* AuRbCsP in P2_1/m: HSE calculated E_g 1.38 eV
* LaBrI2 in Cmcm: B3PW91 calculated E_g 3.73 eV
* CaCrO4 in I41/amd, at 10 GPa: PBEsol+U calculated E_g 2.34 eV
* SnGeC in F222: r²SCAN calculated E_g 0.00 eV
* BC8 Si, +1.8% shear strain between [001] and [110]: GGA-PBEsol calculated E_g 0.00 eV; vs measured: unstrained Si (Ia-3): band gap 0.03 eV (far-infrared transmission)
* Ba2ScTaO6 in I4/mmm, on the lattice of Ba2YTaO6: BLYP calculated E_g 2.93 eV; vs measured: unstrained Ba2ScTaO6 (Fm-3m): band gap 4.66 eV (powder, diffuse reflectance)
* δ′-NbN, at 2.5 GPa: r²SCAN calculated E_g 0.00 eV; vs measured: NbN (Fm-3m) at ambient pressure: band gap 0 eV (a metal, no gap)
* YAgSSe in R-3m: HSE calculated E_g 2.42 eV
* ordered In0.5Ga0.5As0.25Sb0.75 in Pmm2: HSE calculated E_g 0.20 eV
* ordered LiTlS0.5TeSe0.5 in C2: HSE calculated E_g 1.52 eV
* ZrKCs2OCl5 in I4mm: HSE calculated E_g 5.07 eV
* CdZnLa in P6_3/mmc: LDA+SOC calculated E_g 0.00 eV
* ScMoV4 in F-43m: vdW-DF2 calculated E_g 0.00 eV
* ScGd3O in Pm-3m, +2.4% biaxial strain in the (001) plane, other dimensions held: HSE (remark: not the ground state) calculated E_g 0.00 eV
* AlNb3C2N2 in P3m1: HISS+SOC calculated E_g 0.00 eV
* Cd4Zn3S6Se in R3m, -0.5% biaxial strain in the (0001) plane: r²SCAN calculated E_g 1.18 eV